Compound  Space group  Method  Remark  Computed energy gap [eV]  expt.
Mg$_{15}$MnS$_{16}$  Im$\bar{3}$m, #229  r2SCANh  -  3.53  -
O$_4$SnZr  P2/c, #13  G0W0 with spin-orbit coupling  -  5.71  -
Cu$_2$GeS$_4$Sr  I$\bar{4}$2m, #121  hybrid DFT (HSE06)  -  1.97  Cu2GeS4Sr (trigonal): band gap = 2.8 eV
SiTe$_3$Y  P$\bar{3}$1m, #162  hybrid DFT (HSE06)  -  1.49  -
CdPd$_6$V  P4/mmm, #123  DFT (r2SCAN)  -  0.00  -
CsGeSe$_4$Sm  P2$_1$2$_1$2$_1$, #19  HSEsol  4f levels left out  2.56  band gap = 2.2 eV
Ba$_3$Nb$_2$O$_9$Sr  P6$_3$/m, #176  hybrid DFT (HSE06)  -  5.18  -
CrMo$_2$  Cmcm, #63  DFT (r2SCAN)  -  0.00  -
Ni$_7$S$_{16}$V  R$\bar{3}$, #148  hybrid DFT (HSE06)  -  1.92  -
tristrontium aluminate  R$\bar{3}$m, #166  hybrid DFT (HSE06)  -  4.94  Sr3Al2O6 (Pa-3): band gap = 6.3 eV
AsCdK  P4/nmm, #129  an optimally tuned hybrid with spin-orbit coupling  -  0.85  -
CaGeIn$_2$N$_4$  I$\bar{4}$2m, #121  hybrid DFT (HSE06)  -  1.80  -
PdSbY  P4/nmm, #129  DFT (r2SCAN)  -  0.00  -
cadmium germanium diphosphide chalcopyrite  -  HSE06+D3  -  1.95  band gap = 1.72 eV (chalcopyrite, 300 K, direct, undoped)
BiAsSe3  Pnma  hybrid DFT (HSE06)  -  1.46  -
Fe$_{11}$O$_{12}$  P$\bar{1}$, #2  hybrid DFT (HSE06)  -  1.67  -
ordered In$_{0.125}$Al$_{0.875}$N  Cm, #8  hybrid DFT (HSE06)  -  4.57  -
AsBaPt  P2$_1$3, #198  DFT (r2SCAN)  -  0.00  -
Be$_2$CuGaTe$_4$  I$\bar{4}$2m, #121  hybrid DFT (HSE06)  -  1.61  -
Cu$_2$ScTe$_4$Y  I$\bar{4}$, #82  hybrid DFT (HSE06)  -  1.92  -
Cr2V4O13  P21/c  r2SCAN+U  -  2.19  Cr2V4O13 (P21/c): band gap = 2.52 eV (film, UV-vis spectroscopy)
Al$_3$Ca$_3$O$_{14}$SbSi$_2$  P321, #150  hybrid DFT (HSE06)  -  6.00  -
perovskite bismuth indate  Pna2$_1$, #33  hybrid DFT (HSE06)  -  4.18  -
Ga$_2$O$_6$Sr$_3$  P1, #1  r2SCAN0  -  5.65  -